Within GFN1-xTB (tight binding), SiC (silicon carbide) in P42/mnm, No. 136 is found to have an elastic modulus C33 of 416.3 GPa, an elastic modulus C44 of 103.8 GPa, a VRH Poisson's ratio of 0.264, an empirically predicted hardness H_V of 16.38 GPa, a longitudinal acoustic velocity (polycrystalline average) of 10.98 km/s and an aggregate shear-wave velocity V_S of 6.216 km/s. Experimentally, SiC (6H, P63mc) has a Knoop hardness of 2460 kgf/mm². Experimentally, SiC (phase not stated) has a longitudinal speed of sound of 12099 m/s (ceramic) and a transverse speed of sound of 7.52 km/s (ceramic, 293 K, sintered). Experimentally, SiC (α (mainly 6H), P63mc) has a Poisson's ratio of 0.16 (ceramic, pressureless sintered with B, residual graphite, density 3.163 g/cm3, ultrasonic wave speeds). The (11-20) facet of FrLuSe2 in R-3m, No. 166 (8.2 Å film) was studied in mBEEF, where its valence band maximum below the vacuum level equals 4.46 eV. Within HSE03, Cs2MgI4 in I4/mmm, No. 139 is found to have an electron band mass of 0.43 m₀. Within DFT (r2SCAN), neutral interstitial I in Zn3AsBr2I in Pm, No. 6 (28-atom cell) is found to have a calculated largest gap near E_F of 1.948 eV and a calculated energy gap between occupied and unoccupied states of 0.000 eV. Within hybrid DFT (HSE06), BaPt4Si4 in I4/m, No. 87 is found to have a calculated E_g of 0.00 eV. Within DFT (LDA), InGaSSe in Pmn21 is found to have a directional harmonic mean hole mass ⟨1/m_h*⟩⁻¹ of 0.376 m₀. The (11-20) surface of Ga3B2P3Sb2 in R3m (3.8 Å film) was studied in DFT (PBEsol), where its valence band maximum below the vacuum level equals 5.16 eV. Within AM05, neutral interstitial N in HfTa2Nb3N6 in P-6m2, No. 187 (48-atom cell, from the pure elements) (remark: doubtful: it includes the strain energy of another functional's geometry) is found to have an E_f of 3.59 eV. Within hybrid DFT (HSE06), a (110)-oriented film of MnFe2PdNi2 (about 7 Å thick, with Pt for the outermost Mn) is found to have a WF of 4.61 eV. Within r²SCAN+rVV10, a Se-on-As substitution (site 3 of 4) in InAl4PAs4 in R3m, No. 160 (1 in 16) is found to have a calculated largest gap near E_F of 1.044 eV and a calculated energy gap between occupied and unoccupied states of 0.000 eV. Within DFT (r2SCAN), neutral interstitial Te in Sn2BiSb3Te8 in Cm, No. 8 (42-atom cell, from the pure elements) (remark: doubtful: it includes the strain energy of another functional's geometry) is found to have an E_f of 1.59 eV. Within PET-OMat-S (machine-learned potential), a neutral Ti vacancy (site 5 of 5) in WTi5C4Si2 in P3m1 (48-atom cell, from the pure elements) is found to have an E_f of 5.89 eV. A neutral vacant Cu site in YCu6O8Cl in Fm-3m, No. 225 (32-atom cell, from the pure elements) was studied in vdW-DF2 (remark: doubtful: it includes the strain energy of another functional's geometry), where its E_f equals 2.96 eV. Within HSEsol, a two-dimensional crystal of WMoS2Se2 in C2/m, No. 12 (3 layers) is found to have a calculated E_g of 1.59 eV. In experiments on WMoS2Se2 (alloy, P63/mmc), the optical gap is 1.74 eV (nanostructure, UV-Vis absorbance). Within SG4, HfS2 (hafnium disulphide) in Fd-3m, No. 227 is found to have a longitudinal acoustic velocity (polycrystalline average) of 3.786 km/s, an aggregate shear-wave velocity V_S of 2.277 km/s and a Debye temperature Θ_D from the average sound velocity of 267.7 K. MgCdSeTe in Cc, No. 9 was studied in DFT (r2SCAN), where its volume per atom equals 30.8 Å^3/atom.